We ran PET-OMat-S (machine-learned potential) on AuBi2PdSn6 in No. 3 and found that its volume is 26.8 Å³/atom. When MgSrTe2 in No. 123 is calculated with AM05 (remark: without LO-TO splitting), the top optical phonon is 164 cm-1. When AgO6SbTi2 in No. 146 is calculated with CHGNet 0.3.0 (machine-learned potential), the volume is 13.5 Å³/atom. When Sr2RuNbO6 in P4/mcc is calculated with MACE-MPA-0 (machine-learned potential), the volume is 13.1 Å³/atom. We ran PBE on InGaAlP3 in P3m1 (-2% biaxial strain in the (0001) plane) and found that its hole mass (harmonic mean over directions) is 0.270 m_e. When CdMnTe2 in No. 160 is calculated with LDA (remark: not the ground state), the theoretical band gap is 0.19 eV. When CdMnTe2 (alloy, F-43m) is measured, the band gap is 2.2 eV (293 K, optical absorption edge). We ran MACE-MPA-0 (machine-learned potential) on CuNi2Sn in No. 156 (-4.5% biaxial strain in the (0001) plane, other dimensions held) and found that its energy relative to the unstrained cell is 71.40 meV/atom and its mean in-plane stress, positive in tension is -21.56 GPa. We ran r2SCAN on Al5As3P2 in No. 160 and found that its volume is 21.9 Å³/atom. We ran PBE on InN2Sc in No. 129 (remark: doubtful) and found that its mean electronic relative permittivity is 9.919 and its long-wavelength refractive index (mean over directions) is 3.150. We ran PET-OMAD-S (machine-learned potential) on CuPtSn2 in No. 164 and found that its lowest optical phonon at the zone centre (negative if imaginary) is 101.5 cm⁻¹. When Fe3Sn in No. 221 is calculated with PET-OMat-S (machine-learned potential) (remark: without LO-TO splitting), the top optical phonon is 253 cm-1. When Cd3HgS2Te2 in No. 156 is calculated with PET-OMat-S (machine-learned potential), the energy of formation is -0.42 eV/atom. We ran LDA on Al8As7Sb in No. 6 (-1.2% uniaxial strain along [010]) (remark: doubtful) and found that its mean electron mass is 0.14 m_e. We ran EAM (force field) on CoCuNi6 in No. 123 (+0.8% uniaxial strain along [001]) and found that its volume is 11.1 Å³/atom. When Al7Te10 in No. 155 is calculated with PET-OMat-S (machine-learned potential), the energy of formation is -0.44 eV/atom. When Ge3Si5 in No. 215 (+1.2% biaxial strain in the (111) plane) is calculated with GFN1-xTB (tight binding), the theoretical smallest direct gap is 0.207 eV. We ran MACE-MPA-0 (machine-learned potential) on SnTiSi2O8 in Cmmm and found that its energy of formation is -2.54 eV/atom. We ran SevenNet-0 (machine-learned potential) on GeHfO4 in P21/m and found that its volume is 18.2 Å³/atom. In experiments on GeHfO4 (I41/a), the volume is 10.34 Å³/atom (diffraction). When r-BN in R3m is calculated with rev-vdW-DF2, the elastic constant C33 is 36.26 GPa and the elastic constant C44 is 6.38 GPa. When Cr2Mg3O7 in No. 63 is calculated with PBE+U, the volume is 10.3 Å³/atom. We ran PBE+D3(BJ) on AlB2N3 in No. 38 (at 3 GPa) and found that its volume is 10.0 Å³/atom. We ran PBEsol on a free-standing 2D crystal of AlInO3 (on the lattice of GaAlO3) and found that its mean distance to the nearest neighbour is 1.941 Å, its height between the outermost atoms is 4.961 Å and its mean distance from the In site to its 4 nearest neighbours is 2.017 Å. We ran LDA (VWN) on Ru3WO8 in R-3 and found that its density of states within about 0.4 eV of the Fermi level is 0.619 states/eV per atom. We ran WC on hcp Cd in P63/mmc (at 2 GPa) and found that its density of states within about 0.2 eV of the Fermi level is 0.204 states/eV per atom, its mean Fermi velocity is 14.41 10⁵ m/s, its Drude plasma energy (mean over directions) is 8.151 eV, its Drude plasma energy (in the basal plane) is 7.724 eV, its Drude plasma energy (along c) is 8.943 eV and its resistivity times mean free path, ρλ (mean over directions) is 11.74 10⁻¹⁶ Ω m². We ran PBEsol on MnB2 in P6/mmm and found that its volume is 7.4 Å³/atom. In experiments on MnB2 (P6/mmm), the volume is 7.92 Å³/atom (diffraction). We ran PBE on B2 MnZn (-1.2% biaxial strain in the (001) plane) and found that its volume is 13.9 Å³/atom. In the lab, unstrained MnZn (Pm-3m) shows a volume of 14.47 Å³/atom (diffraction). We ran HSE06 on Si3Sn in No. 160 (+0.5% uniaxial strain along [11-20]) and found that its theoretical band gap is 0.62 eV. When Cl6CuRb2Sb in No. 164 is calculated with MACE-MPA-0 (machine-learned potential), the energy of formation is -1.32 eV/atom. When Hf5N8Nb3 in No. 10 (-0.5% uniaxial strain along [100]) is calculated with PET-OMAD-S (machine-learned potential), the volume is 11.1 Å³/atom. We ran RPBE on O8ScSi2V in No. 119 and found that its theoretical smallest direct gap is 1.004 eV. When O8SiSn3 in No. 65 (at 5 GPa) is calculated with AM05, the hole mass (harmonic mean over directions) is 1.504 m_e. When CdZn2STe2 in Cm is calculated with optB88-vdW (remark: doubtful: it includes the strain energy of another functional's geometry), the energy of formation is -0.54 eV/atom.